According to PBE, the molybdenum tin oxide MoSnO4 (space group Cmmm) has a formation energy per atom of -1.66 eV atom⁻¹.
According to LDA, Ba2ZrTiO6 (space group Fm-3m) (remark: doubtful: it includes the strain energy of another functional's geometry) has a formation energy per atom of -3.58 eV atom⁻¹.
When ZnGeAs2 (I-42d) is measured, the formation enthalpy is -73.2 kJ/mol, or -0.19 eV/atom. According to PET-OMAD-S (machine-learned potential), ZnGeAs2 (space group P-4m2) has a formation energy per atom of -0.11 eV atom⁻¹.
At the PET-OMAD-S (machine-learned potential) level, Ag2Hg (space group P-6m2) shows a formation energy per atom of 0.05 eV atom⁻¹.
At the PBEsol level, the scandium bismuth oxide ScBiO3 (space group Cm) shows a formation energy per atom of -2.36 eV atom⁻¹.
According to PBE+D3(BJ), the gold vanadium oxide AuVO2 (space group R-3m) (spins ferromagnetic) has a formation energy per atom of -1.51 eV atom⁻¹.
According to PBEsol, the scandium aluminum antimonide Sc5Al2Sb7 (space group C2/m) has a formation energy per atom of -0.61 eV atom⁻¹.
When ZrTiO4 (alloy, Pbcn) is measured, the formation enthalpy is -2024 kJ/mol (298.15 K, oxide-melt solution calorimetry). At the TPSS level, ZrTiO4 (space group Pmc21) (remark: doubtful: it includes the strain energy of another functional's geometry) shows a formation energy per atom of -3.16 eV atom⁻¹.
According to PET-OMat-S (machine-learned potential), the ruthenium cobalt nickel silicide Ru2CoNiSi8 (space group Cm) has a formation energy per atom of -0.40 eV atom⁻¹.
At the PBE level, the tungsten cobalt nickel silicide WCoNi2Si8 (space group P4mm) shows a formation energy per atom of -0.26 eV atom⁻¹.
At the r2SCAN level, the vanadium titanium niobium oxide VTiNbO6 (space group Cm) (remark: doubtful: it includes the strain energy of another functional's geometry) shows a formation energy per atom of -2.96 eV atom⁻¹.
At the PBEsol level, Mo2Nb3N5 (space group R-3m) (remark: doubtful: it includes the strain energy of another functional's geometry) shows a formation energy per atom of -1.01 eV atom⁻¹.
At the PET-OMat-S (machine-learned potential) level, Ni2Cu3Ag3 (space group P-6m2) shows a formation energy per atom of 0.27 eV atom⁻¹.
When SnSe (Pnma) is measured, the formation enthalpy is -94.1 kJ/mol (298 K). At the r2SCAN+rVV10 level, alpha-SnSe (space group Pnma) (remark: doubtful: it includes the strain energy of another functional's geometry) shows a formation energy per atom of -0.47 eV atom⁻¹.
At the PBEsol level, the magnesium hafnium silicide MgHfSi (space group P63/mmc) shows a formation energy per atom of -0.20 eV atom⁻¹.
At the MACE-MPA-0 (machine-learned potential) level, Zr5C2P3 (space group R-3m) shows a formation energy per atom of -1.12 eV atom⁻¹.